Computed values

In the lab, unstrained GaP (F-43m) shows a volume of 20.24 Å³/atom (diffraction). According to r2SCAN+D3(BJ)-ATM, wurtzite gallium(III) phosphide (under biaxial strain of +1.5% in the (0001) plane) has a volume of 20.5 Å³/atom.
According to DFT (PBE), Al3SbAs2 [P3m1] ((0001) plane strained biaxially by -4.5%, remaining dimensions unchanged) (remark: doubtful: the gap is so narrow that the bands may be inverted) has a mean electron mass of 0.31 m_e.
At the MACE-MPA-0+D3(BJ) (machine-learned potential) level, MgZn5O6 [Cm] shows a lowest optical phonon at the zone centre (negative if imaginary) of 91.70 cm⁻¹.
At the DFT (PBE) level, Ba2BiTaO6 [P4/mmm] shows a lattice constant a of 4.321 Å, a lattice constant c of 8.714 Å, a density of 7.763 g/cm³ and a mean distance to the nearest neighbour of 2.273 Å.
At the PBE+U level, EuLuCuS3 [Cmcm] shows a lattice constant a of 3.891 Å, a lattice constant b of 12.95 Å and a lattice constant c of 10.04 Å.
Measurements on Si (P63/mmc) find a highest zone-centre phonon of 516 cm⁻¹ (4-layer polytype, powder, Raman at room temperature). According to GFN1-xTB (tight binding), hexagonal diamond silicon [P6_3/mmc] (remark: without LO-TO splitting) has a top optical phonon of 439 cm-1.
At the rev-vdW-DF2 level, PbGe2ZrTe5 [P3m1] shows a density of states within about 0.2 eV of the Fermi level of 0.237 states/eV per atom.
According to DFT (LDA), WVO4 [Cmmm] (+2% biaxial strain in the (001) plane) has a volume of 10.2 Å³/atom.